At the rev-vdW-DF2 level, NiSbZn (F-43m) shows a calculated band gap of 0.00 eV.
According to HSE06@PBE, Li₃N (lithium nitride) (P6/mmm) has a calculated band gap of 2.08 eV. As measured, Li3N (P6/mmm) has a band gap of 2.2 eV (300 K).
According to HSE03, Pb₄S₄SnTe (R3m) (ε = +4.5% along [010], all other strain components zero) has a calculated band gap of 0.44 eV.
At the PBE0@PBE level, MgO₃Zn₂ (Cm) (Cm configuration, 44% heteroatomic pairs) shows a calculated band gap of 3.78 eV. Experimentally, MgO3Zn2 (alloy, P63mc) has a band gap of 3.99 eV (film, optical transmission).
According to AM05, LuAlO3 (Imma) has a calculated band gap of 4.47 eV.
At the LDA level, Pb₂Sc₂Se₅ (P-3m1) (remark: doubtful: the gap is so narrow that the bands may be crossed or inverted) shows a calculated band gap of 0.03 eV.
At the LDA level, BiGe₂InTe₅ (R3m) (at p = 3 GPa) shows a calculated band gap of 0.00 eV.
At the PBEsol level, BaCaO₄Ti (I4mm) (-0.8% isotropic strain within the (100) plane) shows a calculated band gap of 1.78 eV.